Within hybrid DFT (HSE06), TiMoNi2Al4 in Pmm2 is found to have a volume of 13.8 A^3/atom.

Within SCAN+rVV10, InSeF in C2/m is found to have a volume of 21.1 A^3/atom.

Sc8AsPBi6 in Immm ((100) plane strained biaxially by +0.5%) was studied in BEEF-vdW, where its volume equals 25.9 A^3/atom.

Within r2SCAN+rVV10, ZrPt4S7Se3 in P3m1 is found to have a volume of 20.1 A^3/atom.

AlB2-type MgB2 in P6/mmm was studied in MACE-MPA-0 (machine-learned potential), where its volume equals 9.5 A^3/atom. Experimentally, it has a volume of 9.68 Å³/atom (diffraction).

Within r2SCAN+rVV10, Ru5Al6 in Immm is found to have a volume of 14.2 A^3/atom.

CO2 (carbon dioxide) in P4_2/mnm (P = 8 GPa) was studied in r2SCAN+D3(BJ), where its volume equals 10.2 A^3/atom. Measurements on CO2 (Pa-3) at ambient pressure find a volume of 14.82 Å³/atom (150 K, diffraction).

Zn3STe2 in C222 ((001) plane strained biaxially by -2.25%) was studied in Stillinger-Weber (force field) (remark: doubtful: it relaxed to a cell whose proportions differ from the given one's by over 8%), where its volume equals 23.7 A^3/atom.

Within MACE-MPA-0 (machine-learned potential), CuGe2SSe2 in Imm2 is found to have a volume of 19.8 A^3/atom.

Within PET-OMat-S (machine-learned potential), RhNi3Ag4 in R3m is found to have a volume of 14.7 A^3/atom.

Within DFT (r2SCAN), Sn2CdS3 in I4/mmm (ordered variant in I4mm) is found to have a volume of 23.8 A^3/atom.

Within DFT (r2SCAN), SrCaMg2Cu4 in P4/mmm (uniaxially strained by -2% along [100]) is found to have a volume of 19.7 A^3/atom.

Within MACE-MPA-0 (machine-learned potential), Cu2ZnSiSe4 (copper zinc silicon selenide) in Pmn2_1 (P = 1.5 GPa) is found to have a volume of 21.4 A^3/atom.

Within vdW-DF-cx, Ta2Mn in I4/mmm is found to have a volume of 15.3 A^3/atom.

Within DFT (r2SCAN), YLu2As3 in I4/mmm is found to have a volume of 23.6 A^3/atom.

Within rev-vdW-DF2, TiBr2Cl in Amm2 ((100) plane strained biaxially by -0.5%) is found to have a volume of 26.6 A^3/atom.

Cd3Mg3Se2Te4 in Cm was studied in MACE-MPA-0 (machine-learned potential), where its volume equals 33.4 A^3/atom.

ordered Cd0.2Zn0.8O in Immm (uniaxially strained by +3% along [010]) was studied in SevenNet-l3i5 (machine-learned potential), where its volume equals 11.0 A^3/atom.

NbMo2Se2Te4 in P3m1 was studied in rev-vdW-DF2, where its volume equals 24.8 A^3/atom.

Within DFT-LDA, PbMoF6 in R-3m is found to have a volume of 13.0 A^3/atom.

Sc2AuGa3 in P3m1 was studied in DFT (r2SCAN), where its volume equals 18.3 A^3/atom.

Within DFT (PBEsol), SnGe2 in P6_222 is found to have a volume of 21.2 A^3/atom.

AgC2N3 in Pnma (-3% biaxial strain in the (001) plane) was studied in SevenNet-l3i5 (machine-learned potential) (remark: doubtful: it relaxed to a cell whose proportions differ from the given one's by over 8%), where its volume equals 17.5 A^3/atom. Measurements on unstrained AgC2N3 (Pnma) find a volume of 14.53 Å³/atom (diffraction).

TiWCu2Rh2 in Imm2 was studied in PET-OMat-S (machine-learned potential), where its volume equals 14.2 A^3/atom.

Within r2SCAN+D3(BJ), SrHg4Ge3 in P4/mmm is found to have a volume of 23.9 A^3/atom.

MgLaLuO4 in Aem2 was studied in DFT (PBEsol), where its volume equals 12.7 A^3/atom.

V6RhGa in Pm-3 ((110) plane strained biaxially by -1.5%) was studied in PET-OMAD-S (machine-learned potential), where its volume equals 12.9 A^3/atom.

Within mBEEF, LuPd2Sb in Fm-3m is found to have a volume of 18.4 A^3/atom.

Within DFT (PBEsol), Ti2PtAl3 in P63/mmc (+2% biaxial strain in the (0001) plane) is found to have a volume of 15.8 A^3/atom.

Within DFT (PBEsol), LaAu6Si2 in P4/mmm ((001) plane strained biaxially by -1.6%) is found to have a volume of 18.0 A^3/atom.

Ca2LuNi7P3 in I-4m2 was studied in DFT (r2SCAN), where its volume equals 14.5 A^3/atom.

MoNi7 in Fm-3m (-3% biaxial strain in the (001) plane) was studied in EAM (force field), where its volume equals 11.2 A^3/atom.